Computed values

Crystal	Symmetry	System	Method	Result	measured
K4ZnBiAs	R3m	-1% biaxial strain in the (10-10) plane	r2SCAN meta-GGA	energy relative to the unstrained structure 0.854 meV/atom; avg. in-plane stress (+ = tension) -0.343 GPa	-
willemite-II Si3N4	-	(111) plane strained biaxially by -1.5%, remaining dimensions unchanged	DFT (PBE)	static relative permittivity 9.4	unstrained Si3N4 (phase not stated): static permittivity 7 (298 K)
beta-HgS	F-43m	-	SevenNet-0+D3(BJ) (machine-learned potential)	atomic volume 26.0 Å³ per atom	volume 25.05 Å³/atom (diffraction)
InGa3Al2N6	#8	-	DFT (PBEsol)	theoretical Eg 1.61 eV	-